Computed values

## Ti3Mo (Fm-3m, cubic)
LDA (VWN) results
magnetic moment: 0.00 Bohr magnetons per atom

## BaMgSe2 (R-3m, rhombohedral)
DFT-PBEsol results
lowest optical-branch frequency at the BZ center (negative for an imaginary mode): 94.51 cm-1

## Mg3CdZn2S6 (P3m1)
revPBE results
hole effective mass (harmonic mean over directions): 0.663 m_e

## YCo4C4 (P4_2/nmc, tetragonal)
DFT-PBE results
cell volume per atom: 9.2 A^3/atom

## GeSi5N8 (Pm, monoclinic), +2% biaxial strain in the (001) plane
HSE06@PBE results
calculated direct gap E_g,dir: 5.527 eV

## Cd3S2Se (P3m1), -3% biaxial strain in the (10-10) plane
DFT-PBEsol results
hole effective mass (harmonic mean over directions): 0.278 m_e
strain energy per atom: 11.49 meV/atom
mean in-plane stress (negative in compression): -2.266 GPa

## Au2O3 (gold(III) oxide) (Fdd2, orthorhombic), +1.6% uniaxial strain along [001]
CHGNet 0.3.0 (machine-learned potential) results
cell volume per atom: 14.3 A^3/atom
observed: unstrained Au2O3 (Fdd2): volume = 12.95 Å³/atom (diffraction)

## Sr3Nb2O8 (R-3m)
DFT-PBEsol results
cell volume per atom: 15.4 A^3/atom

## Si3GeO8 (P4/mmm)
MACE-MPA-0 (machine-learned potential) results
cell volume per atom: 8.3 A^3/atom

## LiPbN (P4_2/mmc, tetragonal), at 3 GPa
DFT-PBE results
remark: without LO-TO splitting
highest Γ-point phonon frequency: 781 cm-1

## V2O2Te (I4_1md, tetragonal), at 10 GPa
DFT-PBEsol results
calculated electronic band gap: 0.00 eV

## Bi2WO6 (bismuth tungstate) (Aea2, orthorhombic)
DFT-r2SCAN results
calculated direct gap E_g,dir: 2.080 eV